DFT results

crystal & symmetry & case & method & remark & theoretical E$_g$ (direct) [eV] & observed \\
\hline
hexagonal Mg$_4$Nb$_2$Se$_9$ & P6$_3$/m & - & evGW0@PBEsol & - & 2.126 & - \\
YScAl4N6 & Pm & - & PBEsol & - & 1.191 & - \\
cubic ordered Cs$_{0.75}$Rb$_{0.25}$I & Im-3m & - & LDA & - & 3.398 & - \\
SiGe7 & Cm & - & HSE06 & - & 0.541 & - \\
AsFBr2 & #8 & same cell size and shape as AsFCl2 & r2SCAN+D3(BJ) & doubtful: it relaxed to a cell whose proportions differ from the given one's by over 8% & 3.497 & - \\
CdI2-type YbI2 & P-3m1 & - & TM & 4f levels left out & 4.281 & - \\
Cu6PNbS8 & P-4m2 & - & HSE06 & - & 2.620 & - \\
orthorhombic silver antimony disulfide & Pnma & biaxially strained by +1% in the (010) plane & r2SCAN & - & 1.481 & unstrained AgSbS2 (miargyrite, monoclinic, Cc): band gap = 1.72 eV (powder, diffuse reflectance spectroscopy) \\